Computed values

Task: estimate the HSE06 hybrid DFT result for ScGaP₂O₈ (#81).
Answer: theoretical band gap 6.9 eV

Task: estimate the PW91 result for Sr₂MnFeO₆ (#123) (+1.6% biaxial strain in the (100) plane, other dimensions held).
Answer: DOS within ~0.2 eV of EF 0.224 states/eV per atom, spin polarization P close to the Fermi level 38.31 %, maximum site-projected spin moment 3.118 μB, ΔE vs. the undeformed cell 6.782 meV atom⁻¹ and mean in-plane normal stress in the tension-positive convention 5.542 GPa

Task: estimate the DFT (PBEsol) result for Pb₂ZrTiO₆ (#25) (-0.5% biaxial strain in the (100) plane).
Answer: longest O–neighbour distance in the first coordination sphere 2.091 Å and ε⊥ (normal to the (100) plane) 0.377 %

Q: What does DFT-LDA give for CuPt-ordered In₀.₅Ga₀.₅Sb (#160)?
A: The E_f is -0.1 eV per atom.

Q: What does GW (G₀W₀@PBE) give for rock salt AlN (+1.6% biaxial strain in the (111) plane)?
A: The theoretical band gap is 5.6 eV.
In the lab, unstrained AlN (wurtzite, P63mc) shows a band gap of 6.28 eV (300 K).

Task: estimate the DFT-LDA result for CsInO₂ (#194).
Answer: hole effective mass mh* harmonically averaged over directions 0.851 m_0

Q: What does DFT (PBE) give for ordered Li₀.₅Na₀.₅O (#123)?
A: The volume per atom is 12 Å^3/atom.

Q: What does SevenNet-l3i5+D3(BJ) (machine-learned potential) give for ZnO (#194)?
A: The energy per atom referenced to the P42/mnm structure is 234.7 meV atom⁻¹.

Task: estimate the r2SCAN meta-GGA result for Sr2MnO4 (I4/mmm).
Answer: maximum site-projected spin moment 2.732 μB
Experimentally, it has an ordered moment of 2.42 μB (K2NiF4 type, for Mn, along c, neutron diffraction).

Q: What does PET-OMat-S (machine-learned potential) give for Cu₂BiBr (#187) (remark: without LO-TO splitting)?
A: The ω_max(Γ) is 128 cm-1.

Task: estimate the DFT (PBEsol) result for Sc₂Cd₃SnO₈ (#8) (+3% uniaxial strain along [001]).
Answer: volume per atom 14 Å^3/atom

Q: What does PET-OMAD-S (machine-learned potential) give for GaBPSb (#25) (remark: doubtful: it relaxed to a cell whose proportions differ from the given one's by over 8%)?
A: The volume per atom is 19 Å^3/atom.

Task: estimate the optB86b-vdW result for Ru₄CoNiAl₆ (#65).
Answer: net magnetic moment μ 0.0 Bohr magnetons per atom

Q: What does DFT (PBEsol) give for CdMnTe2 (Cm) (+1.5% uniaxial strain along [010], other dimensions held)?
A: The maximum site-projected spin moment is 4.026 μB, the ΔE vs. the undeformed cell is 1.292 meV atom⁻¹ and the applied uniaxial stress (σ > 0 for tension) is 0.963 GPa.

Q: What does DFT (PBE) give for Au3Cd (Pm-3m)?
A: The volume per atom is 19 Å^3/atom.
Experiment gives Au3Cd (P4/mmm) a volume of 17.46 Å³/atom (diffraction).

Q: What does PET-OMat-S (machine-learned potential) give for Au3Sn (Fm-3m)?
A: The volume per atom is 20 Å^3/atom.

Q: What does Stillinger-Weber (force field) give for 4H-ZnS (+1.5% biaxial strain in the (0001) plane)?
A: The ΔE vs. the undeformed cell is 2.554 meV atom⁻¹ and the mean in-plane normal stress in the tension-positive convention is 1.375 GPa.

Q: What does PET-OMat-S (machine-learned potential) give for ordered Cd₀.₅Hg₀.₅Te (#123) (+1.5% uniaxial strain along [001])?
A: The volume per atom is 29 Å^3/atom.

Q: What does DFT (PBE) give for ordered Hf₀.₅Zr₀.₅O₂ (#7)?
A: The volume per atom is 12 Å^3/atom.

Q: What does DFT (PBE) give for ordered LaAl₁.₅In₀.₅ (#25) (+2% biaxial strain in the (001) plane)?
A: The DOS within ~0.2 eV of EF is 0.540 states/eV per atom.

Task: estimate the HSE06 hybrid DFT result for ordered Sn₀.₅Si₀.₅O₂ (#216).
Answer: theoretical band gap 4.9 eV

Q: What does r2SCAN meta-GGA give for TaSiC₂ (#160) (on the lattice of TiSiC2)?
A: The elastic constant C13 is 151.5 GPa, the elastic constant C33 is 457.4 GPa, the elastic constant C44 is 63.76 GPa, the isotropic Poisson ratio (VRH) is 0.316, the polycrystalline longitudinal elastic wave velocity vl is 6.904 km/s and the polycrystalline shear wave velocity is 3.584 km/s.

Task: estimate the PET-MAD-S 1.6 (machine-learned potential) result for Y2Al3N5 (Immm) (remark: without LO-TO splitting).
Answer: ω_max(Γ) 775 cm-1

Task: estimate the DFT (PBEsol) result for ScBiO₄ (#82).
Answer: theoretical band gap 2.2 eV

Task: estimate the PET-OMAD-S (machine-learned potential) result for Chevrel-phase LiMo₆Se₈.
Answer: volume per atom 20 Å^3/atom

Q: What does DFT (PBEsol) give for VNbO4 (P21/c) (spins alternating (001) planes)?
A: The net magnetic moment μ is 0.0 Bohr magnetons per atom.

Task: estimate the r2SCAN meta-GGA result for TaSi₄C₅ (#156).
Answer: DOS within ~0.2 eV of EF 0.229 states/eV per atom

Q: What does AM05 give for Na₂I₃ (#167) (at 8 GPa)?
A: The volume per atom is 28 Å^3/atom.

Task: estimate the MACE-MPA-0 (machine-learned potential) result for tetragonal La₂CoO₄ (#139) (-2% biaxial strain in the (110) plane).
Answer: ΔE vs. the undeformed cell 7.723 meV atom⁻¹ and mean in-plane normal stress in the tension-positive convention -4.630 GPa

Q: What does rev-vdW-DF2 give for InAlB₂N₄ (#156) (on the lattice of GaAlB2N4)?
A: The DOS within ~0.2 eV of EF is 0.059 states/eV per atom.

Q: What does DFT (PBE) give for Hf₃S₄Se₂ (#8) (+1% biaxial strain in the (010) plane) (remark: doubtful)?
A: The conduction-band effective mass is 0.52 m_0.

Q: What does AM05 give for Ni₂AuSn (#225) (remark: doubtful: it includes the strain energy of another functional's geometry)?
A: The E_f is -0.1 eV per atom.